DFT results

Ca₃Mg₂In₂ (Immm) by SevenNet-0 (machine-learned potential) -> atomic volume 29.2 A^3/atom
LuFeO₃ orthoferrite by PET-OMat-S (machine-learned potential) -> atomic volume 11.2 A^3/atom; vs expt.: volume 10.94 Å³/atom (diffraction)
Sr₂Ag₂ZrS₅ (C2/m) by r2SCAN -> atomic volume 22.6 A^3/atom
YInGaN₃ (P2₁) by HSE06 -> atomic volume 14.6 A^3/atom
vacancy-ordered double perovskite rubidium hexachlorotitanate (Fm3̄m) by PBEsol -> atomic volume 26.7 A^3/atom; vs expt.: volume 27.13 Å³/atom (diffraction)
zinc-blende aluminum phosphide (F4̄3m) by MACE-MPA-0 (machine-learned potential) -> atomic volume 20.7 A^3/atom
Ti4VGe3 (I4/mcm) by SevenNet-0 (machine-learned potential) -> atomic volume 15.6 A^3/atom
Li₂BaAs₂ (I4/mmm) by r2SCAN -> atomic volume 22.1 A^3/atom
Hf₁₂Co₃Pt (Fm3̄) by r2SCAN -> atomic volume 18.7 A^3/atom
hexagonal perovskite Ba₅Nb₄O₁₅ by MACE-MPA-0 (machine-learned potential) -> atomic volume 15.1 A^3/atom; vs expt.: volume 14.28 Å³/atom (298 K, diffraction)
Y₂TeSe (P4mm) by r2SCAN -> atomic volume 26.9 A^3/atom
RbKPb₂Sb₂ (Cm) by PET-MAD-S 1.6+D3(BJ) (machine-learned potential) -> atomic volume 38.2 A^3/atom